Calculated properties

| Crystal | Space group | System | Theory | Remark | Result | measured |
|---|---|---|---|---|---|---|
| monoclinic In4PSb3 | No. 8 | under biaxial strain of +0.8% in the (010) plane | GGA-PBEsol | - | unit-cell edge length a 15.03 Å; cell parameter along the b axis 4.471 Å; unit-cell parameter c 7.853 Å; ρ_calc 5.470 g/cm^3; average nearest-neighbor distance 2.696 Å; d_min(In–first shell) 2.568 Å | - |
| zeta-Mn2N | No. 60 | uniaxial strain ε = +1.2% along [001] | GGA-PBE | - | unit-cell edge length a 4.373 Å; cell parameter along the b axis 5.526 Å; unit-cell parameter c 4.874 Å; ρ_calc 6.987 g/cm^3; average nearest-neighbor distance 1.924 Å; d_min(Mn–first shell) 1.924 Å | unstrained Mn2N (phase not stated): density 6.572 g/cm³ (X-ray density) |
| alpha-Cr2O3 | - | - | GGA-PBEsol | - | electron band mass 1.85 m_0 | - |
| orthorhombic CdP2 | No. 33 | - | vdW-DF-C09 | - | calculated E_g 1.41 eV | CdP2 (phase not stated): band gap 1.93 eV (approximate) |
| Cr2Te2P | - | sheet | r²SCAN | not the ground state | workfunction 5.16 eV | - |
| monoclinic NiPd2PtSi4 | No. 6 | - | GGA-PBE | - | unit-cell edge length a 5.519 Å; cell parameter along the b axis 3.503 Å; unit-cell parameter c 5.984 Å; ρ_calc 8.309 g/cm^3; average nearest-neighbor distance 2.395 Å; angle between the a and c axes of the conventional cell 90.27 ° | - |
| TaNbCN | Cm | - | rev-vdW-DF2 | - | calculated E_g 0.00 eV | - |
| monoclinic O2Si | No. 9 | - | non-SCC DFTB (tight binding) | - | atomic volume 14.3 Å³/atom | volume 14.65 Å³/atom (diffraction) |
| cubic MgTi | No. 221 | - | PET-OMat-S (machine-learned potential) | - | atomic volume 18.8 Å³/atom | - |
| SbGaN2 | P3m1 | - | GGA-PBEsol | doubtful | formation enthalpy 0.17 eV per atom | - |
| 1T-Se2Ta | - | under biaxial strain of -2.25% in the (0001) plane | LDA | - | lowest optical phonon frequency at Γ (imaginary shown as negative) 159.8 cm⁻¹ | - |
| BrCl3Hf4N4 | - | nanosheet | r2SCAN+rVV10 | doubtful | ionization potential 6.45 eV | - |